compound, symmetry, case, functional, remark, result, experiment
orthorhombic Ba2Ga4InMgZn2, C222, -0.5% biaxial strain in the (001) plane, DFT-r2SCAN, doubtful, density of states within about 0.2 eV of the Fermi level 0.400 states/eV per atom, -
trigonal O2SSc2, P-3m1, -, DFT-PBEsol, without LO-TO splitting, highest zone-center phonon 506 cm-1, -
tetragonal Cu2Nb, I4/mmm, -, DFT-r2SCAN, -, "resistivity times mean free path, ρλ (in the basal plane) 5.246 10⁻¹⁶ Ω m²; resistivity times mean free path, ρλ (along c) 8.058 10⁻¹⁶ Ω m²", -
tetragonal Co3MoRu3Ta, P4mm, -, SevenNet-0 (machine-learned potential), -, shear modulus (Hill average) 48.79 GPa; Young's modulus (Hill average) 137.2 GPa; elastic constant C11 282.3 GPa; elastic constant C12 213.5 GPa; elastic constant C13 227.2 GPa; elastic constant C33 299.5 GPa, -
hexagonal ScTi5, P-62m, -, PET-OMAD-S (machine-learned potential), -, volume 17.7 Å³/atom, -
BaPdHgIn, R3m, -, AM05, -, calculated band gap 0.00 eV, -
trigonal Cd2MgO3, P-3m1, +1.5% biaxial strain in the (0001) plane, DFT-PBEsol, without LO-TO splitting, highest zone-center phonon 483 cm-1, -
orthorhombic Al5AsN3P, Imm2, -, vdW-DF-cx, -, density of states within about 0.2 eV of the Fermi level 0.043 states/eV per atom, -
trigonal C4SiTaZr2, P3m1, -, rev-vdW-DF2, doubtful: it includes the strain energy of another functional's geometry, formation energy -0.11 eV/atom, -
tetragonal GeHf2O8Zr, I-4, -, DFT-r2SCAN, -, mean electronic relative permittivity 4.606; long-wavelength refractive index (mean over directions) 2.146; birefringence (extraordinary less ordinary index) -0.085, -
sphalerite-type CdTe, -, -, DFT-HSE06, -, calculated band gap 1.53 eV, band gap 1.44 eV
tetragonal ordered Mg0.5Hg0.5F2, P4/mmm, -, DFT-HSE06, -, formation energy -2.46 eV/atom, -